Ba3Ga3N5 (C2/c): theory against experiment

### Volume
| source | value | notes |
|---|---|---|
| r²SCAN | 17.42 Å³/atom | calculated |
| HSE | 17.33 Å³/atom | calculated |
| r²SCAN+rVV10 | 17.19 Å³/atom | calculated |
| GGA-PBEsol | 17.01 Å³/atom | calculated |
| PBE0 | 17.33 Å³/atom | calculated |
| expt. | 17.38 Å³/atom | 293 K, diffraction |

### Density
| source | value | notes |
|---|---|---|
| HSE | 6.02 g/cm³ | calculated |
| PBE0 | 6.02 g/cm³ | calculated |
| r²SCAN+rVV10 | 6.07 g/cm³ | calculated |
| GGA-PBEsol | 6.13 g/cm³ | calculated |
| r²SCAN | 5.99 g/cm³ | calculated |
| expt. | 6.004 g/cm³ | monoclinic, calculated from X-ray cell |